Computed values

1. Zr3CoRh2Cu3Si6 (F222): PBEsol calculated VBM–CBM gap 0.00 eV
2. Ga4MgSr (#191), (10-10) facet, 11.8 Å thick: PBEsol vacuum work function 4.16 eV
3. IrNi3 (#123), (110) facet, 5.5 Å thick: HISS (remark: doubtful: the cells may be in different spin or electronic states, so their differences needn't come from the stated change) total magnetic moment per atom 1.02 Bohr magnetons per atom
4. YSc3Ni4 (R-3m), (10-10) surface, 6.4 Å film: r²SCAN+rVV10 (remark: doubtful: it includes the strain energy of another functional's geometry) surface energy per unit area 1.80 J/m²
5. NbSn2Te8Zr (#6): r²SCAN+D3(BJ) heat of formation -0.43 eV atom⁻¹
6. Rh5Ta4 (#139): HSE06 mean density of states in a window of roughly ±0.2 eV centred on E_F 0.641 states/eV per atom
7. GeS2 (#122), Cu-on-Ge substitution, 1 out of 10: mBJ calculated largest energy gap near the Fermi level 2.621 eV, calculated gap between the highest occupied and lowest unoccupied levels 0.000 eV; vs observed: undoped GeS2 (amorphous): optical gap = 3.2 eV (298 K, approximate)
8. Al5As3Ga2P4 (#160), neutral Al vacancy (site 1 of 5), 42-site supercell: r²SCAN+rVV10 (remark: doubtful: the moment doesn't fit the electron count, so bands are partly filled on this k-mesh) total spin magnetic moment of the cell 2.78 μ_B, largest on-site spin moment 0.403 μ_B
9. Au2Cu3InSn6 (#148), neutral Au-on-Cu antisite (next to 1 Au, 1 In and 6 Sn), 24-atom cell, chemical potentials of the pure elements: r2SCAN formation energy E_f -0.23 eV
10. Nb2Co3Zn2 (R-3m): BLYP mean density of states in a window of roughly ±0.2 eV centred on E_F 0.487 states/eV per atom, spin polarization P close to the Fermi level 16.70 %, largest on-site spin moment 0.865 μ_B
11. MoS3Se7Ta4 (#8), I-on-S substitution (site 3 of 3), 1 out of 9: HSE06+D3(BJ) (remark: doubtful: the cells may differ in a second way, such as a distortion that only some of them made, so their differences needn't come from the stated change) mean density of states in a window of roughly ±0.4 eV centred on E_F 0.402 states/eV per atom
12. HfZr2CN2 (I4/mmm), (110) surface, 6.9 Å film: HSE06 mean density of states in a window of roughly ±0.2 eV centred on E_F 0.179 states/eV per atom
13. Mo2NiTi3 (#123), neutral Ti vacancy (8-fold site), 24-site supercell: r2SCAN mean density of states in a window of roughly ±0.4 eV centred on E_F 1.070 states/eV per atom
14. Ga3PdSc4 (#25), neutral Sc vacancy (next to 3 Ga and 4 Pd), 32-atom cell, chemical potentials of the pure elements: r2SCAN formation energy E_f 3.21 eV
15. Pd2Ni (I4/mmm): r2SCAN unit cell dimension a 2.745 Å, cell parameter along the c axis 10.85 Å
16. CuZn15Zr16 (#225): r²SCAN+SOC mean density of states in a window of roughly ±0.4 eV centred on E_F 0.540 states/eV per atom
17. GaRhSb (#216), (110) facet, 10.8 Å thick: PBEsol calculated VBM–CBM gap 0.00 eV
18. Cs3Bi2Br9 (P-3m1), I substituting for Br (next to 1 Bi), 1 in 18: r2SCAN (remark: doubtful: the cells may differ in a second way, such as a distortion that only some of them made, so their differences needn't come from the stated change) calculated largest energy gap near the Fermi level 2.850 eV, calculated gap between the highest occupied and lowest unoccupied levels 2.850 eV; vs observed: undoped Cs3Bi2Br9 (P-3m1): band gap = 2.5 eV
19. ordered In0.875Ga0.125As (#3), Si-on-As substitution (site 4 of 4), 1 out of 16: PBEsol substitution energy E_sub 1.32 eV
20. LiO3 (#44), (100) facet, 5.4 Å thick: LDA E_vac − E_CBM 5.03 eV
21. scheelite O4ScV: B3LYP calculated largest energy gap near the Fermi level 4.394 eV, calculated gap between the highest occupied and lowest unoccupied levels 4.394 eV; vs observed: O4ScV (I41/amd): optical gap = 3.49 eV (77 K, lowest band of the luminescence excitation spectrum)
22. ordered In0.6Ga0.2Al0.2Sb (#44): HISS calculated VBM–CBM gap 0.95 eV
23. SiY3 (#62): HSE06 mean density of states in a window of roughly ±0.4 eV centred on E_F 0.849 states/eV per atom
24. Ba2CdF2Se2 (#115), neutral Se vacancy, 28-atom cell, chemical potentials of the pure elements: r2SCAN formation energy E_f 3.37 eV
25. AlSc3Se4Te2 (#5): PBEsol calculated VBM–CBM gap 0.57 eV
26. Hf3C2Sb (P63/mmc), neutral Sb-on-Hf antisite (3-fold site), 48-atom cell: optB88-vdW mean density of states in a window of roughly ±0.4 eV centred on E_F 0.345 states/eV per atom
27. hcp Ag (#194), substitutional Li impurity, with 2.78% lithium: HSE06 mean density of states in a window of roughly ±0.4 eV centred on E_F 0.239 states/eV per atom
28. Pt8Ga (I4/mmm): PBEsol mean density of states in a window of roughly ±0.4 eV centred on E_F 0.955 states/eV per atom
29. Ag2AlCo3 (#12), (100) facet, 12.2 Å thick: WC mean density of states in a window of roughly ±0.2 eV centred on E_F 0.938 states/eV per atom, spin polarization P close to the Fermi level -60.62 %, largest on-site spin moment 1.705 μ_B
30. MnSeF (P3m1), sheet, 3 layers: LDA+U calculated VBM–CBM gap 0.00 eV
31. ordered Sc0.75In0.25N (#139), C-on-N substitution (next to 2 In and 4 Sc), with 6.25% carbon: r2SCAN (remark: doubtful: the moment doesn't fit the electron count, so bands are partly filled on this k-mesh) total spin magnetic moment of the cell 0.699 μ_B, largest on-site spin moment 0.218 μ_B
32. RhCoPt2 (R-3m): PET-OMat-S (machine-learned potential) C44 86.53 GPa, ν_H 0.296, aggregate compressional wave velocity V_P 4.623 km/s, shear sound speed (polycrystalline) 2.490 km/s, elastic-constant Debye temperature T_D 341.7 K